First-principles data

DFT-PBE run on rhombohedral ordered CdS₀.₅Se₀.₅ in #160, biaxial ε_∥ = +0.5% in (0001) ∥ {111}_cubic finished: computed largest energy gap near the Fermi level = 0.720 eV, computed energy gap between occupied and unoccupied states = 0.720 eV
DFT (LDA) run on TlYS2 in R-3m, neutral S vacancy, 28-atom cell finished: computed largest energy gap near the Fermi level = 0.980 eV, computed energy gap between occupied and unoccupied states = 0.492 eV
DFT-HSE06 run on monoclinic ordered BiSbSe₁.₅Te₁.₅ in #8, neutral missing antimony atom (v_{Sb}) (site 2 of 2), simulation box of 30 atoms finished: computed largest energy gap near the Fermi level = 0.383 eV, computed energy gap between occupied and unoccupied states = 0.000 eV, total spin magnetic moment of the cell = 0.995 μB, largest on-site spin moment = 0.156 μB
DFT-r2SCAN run on ordered In₀.₂₅Ga₀.₇₅Se, germanium substitutional on indium (Ge_{In}) in a sheet, 1 of 4 replaced (remark: doubtful: a missing or small moment may come from starting with too little spin, or none) finished: computed largest energy gap near the Fermi level = 1.885 eV, computed energy gap between occupied and unoccupied states = 0.000 eV
HSE06@PBE run on Ta2O5 in Cmmm, neutral O vacancy (site 3 of 3), 28-atom cell finished: computed largest energy gap near the Fermi level = 2.090 eV, computed energy gap between occupied and unoccupied states = 2.090 eV [measured: undoped Ta2O5 (Amm2): band gap = 4.0 eV (powder, diffuse reflectance)]
DFT-HSE06 run on InAl3O6 in Cm finished: computed largest energy gap near the Fermi level = 5.064 eV, computed energy gap between occupied and unoccupied states = 5.064 eV
rSCAN run on tetragonal Ga₃P₂As in #119 finished: computed largest energy gap near the Fermi level = 1.712 eV, computed energy gap between occupied and unoccupied states = 1.712 eV
DFT (LDA) run on rhombohedral ordered Ge₁.₅Si₁.₅N₄ in #146, neutral missing nitrogen atom (v_{N}) (next to 2 Ge and 1 Si), simulation box of 28 atoms (remark: doubtful: the moment doesn't fit the electron count, so bands are partly filled on this k-mesh) finished: computed largest energy gap near the Fermi level = 0.946 eV, computed energy gap between occupied and unoccupied states = 0.000 eV
PBE+D3(BJ) run on LiC in Immm, under -1.5% of biaxial strain in the (100) plane finished: computed largest energy gap near the Fermi level = 3.171 eV, computed energy gap between occupied and unoccupied states = 3.171 eV
HSEsol run on WSSe in P3m1, Sb substituting for Se (site 2 of 4), 1 in 12 finished: computed largest energy gap near the Fermi level = 0.637 eV, computed energy gap between occupied and unoccupied states = 0.000 eV [measured: WSSe (P3m1): optical gap = 1.84 eV (film, 1 layer, photoluminescence band centre)]
r2SCAN+rVV10 run on Li2HfWO6 in R3, neutral Li interstitial, 40-atom cell finished: computed largest energy gap near the Fermi level = 3.198 eV, computed energy gap between occupied and unoccupied states = 0.000 eV
DFT-PBE run on monoclinic ordered SnGe₀.₅Si₁.₅N₄ in #6 finished: computed largest energy gap near the Fermi level = 1.671 eV, computed energy gap between occupied and unoccupied states = 1.671 eV
mBJ run on monoclinic CsSbS₂ in #14 finished: computed largest energy gap near the Fermi level = 2.364 eV, computed energy gap between occupied and unoccupied states = 2.364 eV
PBE0@PBE run on Cd6S5Se in P3m1, neutral S vacancy (site 2 of 5), 36-atom cell finished: computed largest energy gap near the Fermi level = 2.483 eV, computed energy gap between occupied and unoccupied states = 2.483 eV
HSE06@PBE run on trigonal Rb₃As₅O₉ in #157, neutral missing oxygen atom (v_{O}) (2-fold site), simulation box of 34 atoms (remark: doubtful) finished: computed largest energy gap near the Fermi level = 2.038 eV
DFT-PBEsol run on monoclinic ordered Ga₀.₈Al₀.₂As in #8 finished: computed largest energy gap near the Fermi level = 0.566 eV, computed energy gap between occupied and unoccupied states = 0.566 eV [measured: Ga0.8Al0.2As (alloy, F-43m): band gap = 1.76 eV (film, low temperature, -400 mV bias, photocurrent onset)]
DFT-PBE run on hexagonal zinc monosulfide, arsenic substitutional on sulfur (As_{S}), 1 of 18 replaced finished: computed largest energy gap near the Fermi level = 1.706 eV, computed energy gap between occupied and unoccupied states = 0.000 eV [measured: undoped ZnS (2H, P63mc): band gap = 3.91 eV (2 K, gap at Gamma)]
DFT (LDA) run on MoPBr, 2D sheet finished: computed largest energy gap near the Fermi level = 0.231 eV, computed energy gap between occupied and unoccupied states = 0.231 eV
HSE06@PBE run on trigonal GaAl₂N₃ in #156 finished: computed largest energy gap near the Fermi level = 4.094 eV, computed energy gap between occupied and unoccupied states = 4.094 eV [measured: GaAl2N3 (alloy, P63mc): band gap = 4.87 eV (film, optical transmittance and reflectance)]
PBE0 run on m-hafnium(IV) oxide finished: computed largest energy gap near the Fermi level = 6.405 eV, computed energy gap between occupied and unoccupied states = 6.405 eV [measured: band gap = 5.8 eV (monoclinic)]
HSE06@PBE run on triclinic elemental silicon (Si) in #2 finished: computed largest energy gap near the Fermi level = 0.782 eV, computed energy gap between occupied and unoccupied states = 0.782 eV [measured: Si (cubic, Fd-3m): band gap = 1.12 eV (298 K)]
DFT-PBEsol run on tetragonal Li₅GaN₂Te in #123, arsenic substitutional on tellurium (As_{Te}), 1 of 4 replaced finished: computed largest energy gap near the Fermi level = 0.309 eV, computed energy gap between occupied and unoccupied states = 0.000 eV
DFT-r2SCAN run on body-centered tetragonal zinc monoxide finished: computed largest energy gap near the Fermi level = 1.207 eV, computed energy gap between occupied and unoccupied states = 1.207 eV [measured: ZnO (P63mc): band gap = 3.2 eV (300 K)]
DFT-r2SCAN run on orthorhombic ordered Cd₀.₅Zn₀.₅O in #31 finished: computed largest energy gap near the Fermi level = 0.526 eV, computed energy gap between occupied and unoccupied states = 0.526 eV